Calculated properties

LDA predicts that a (11-20)-oriented surface of rhombohedral SiTiN2 (R-3m) (thickness t = 4.2 Å) (remark: doubtful: it includes the strain energy of another functional's geometry) has a surface energy of 2.99 J/m².
HSE06+D3(BJ) gives the (100) surface of Rb2SnO2 (P212121) (8.8 Å film) a calculated smallest direct gap of 2.341 eV.
WC predicts that a (11-20)-oriented surface of hexagonal BiCu (P6_3/mmc) (thickness t = 11.1 Å) has a surface energy of 0.86 J/m².
r²SCAN+rVV10 predicts that a (10-10)-oriented surface of hexagonal-diamond Ge (P6_3/mmc) (6.9 Å film with H-terminated surfaces) has an ionization energy of 4.62 eV.
PBE gives a P dopant on a Se site (site 2 of 2) in monoclinic SnGe4Se2Te3 (Cm) (sublattice concentration 1/6) (remark: doubtful: it includes the strain energy of another functional's geometry) a substitution energy of 0.93 eV.
PBE predicts that the (001) surface of FeB-type YNi (Pnma) (10.8 Å film) (remark: doubtful: it includes the strain energy of another functional's geometry) has a surface energy of 1.29 J/m².
PET-OMat-S (machine-learned potential) gives trigonal ZrTaN2 (P-3m1) a formation energy of -1.18 eV per atom.
PBE predicts that a (100)-oriented surface of orthorhombic CsTlP2S6 (Imm2) (thickness t = 14.2 Å) has an ionization energy of 5.49 eV.
PW91 gives a neutral native Ta interstitial in monoclinic LaYTa2O8 (P2) (pure-element reservoirs, 24-atom supercell) (remark: doubtful: it includes the strain energy of another functional's geometry) a formation energy of 5.00 eV.
PET-OMat-S+D3(BJ) (machine-learned potential) predicts that a (100)-oriented surface of tetragonal MgCd4S4Te (I-4m2) (thickness t = 4.3 Å) has a surface energy of 0.46 J/m².
rev-vdW-DF2 predicts that HfPtS2Se2 (Pm) has a volume of 21.6 Å³ per atom.
PBEsol predicts that tetragonal CoIr (P4/mmm) has a magnetic moment of 0.45 μB per atom.
r²SCAN predicts that a neutral Th vacancy in Th2Co17 (R-3m) (38-atom cell) has a mean outward shift of the defect site's first shell of neighbours of -0.043 Å and a largest shift of a host atom of 0.083 Å.
PBE gives a (11-20)-oriented surface of rhombohedral RuNiGe4 (R-3m) (thickness t = 4.1 Å) a density of states within about 0.2 eV of the Fermi level of 0.461 states/eV per atom.
PBEsol gives the (001) surface of Fe2As (P4/nmm) (5.8 Å film) a mean distance to the nearest neighbour of 2.452 Å, a distance between the film's outermost nuclei of 3.508 Å and a shortest distance between two atoms of 2.427 Å.
LDA predicts that a substitutional Br atom in trigonal S (P3_121) (doped at 1 in 24, biaxially strained by +1.5% in the (0001) plane) has a mean distance from the doped site to its 2 nearest neighbours of 2.640 Å and a change in volume per atom of -0.601 %.
LDA gives a (010)-oriented surface of orthorhombic ScGaAlN3 (Imm2) (thickness t = 6.6 Å) (remark: doubtful: it includes the strain energy of another functional's geometry) a surface energy of 1.36 J/m².
LDA gives a film with its surfaces parallel to the (100) planes of CaSi (thickness: approx. 11 Å) a work function of 3.66 eV.
r²SCAN gives the (010) surface of IrGe (Pnma) (5.3 Å film) a density of states within about 0.2 eV of the Fermi level of 0.415 states/eV per atom.
PET-OMAD-S (machine-learned potential) predicts that zinc-blende InN has a volume of 15.5 Å³ per atom. Measurements on InN (P63mc) find a volume of 15.39 Å³/atom (diffraction).
PBE gives B20 CoSi (P213) a volume of 10.9 Å³ per atom.
LDA gives the neutral O vacancy (site 2 of 3) in α-BiB3O6 (C2) (30-atom supercell) a calculated widest gap near the Fermi level of 2.697 eV and a calculated gap between filled and empty levels of 2.697 eV. In experiments on undoped BiB3O6 (C2), the band gap is 4.55 eV (single crystal).
HSE06@PBE gives a (100)-oriented surface of tetragonal La2GaAlO6 (I4/m) (thickness t = 10.8 Å) an electron affinity of 2.37 eV.
HSE06@PBE predicts that a sheet of HgSO4 (remark: doubtful) has a calculated widest gap near the Fermi level of 4.016 eV.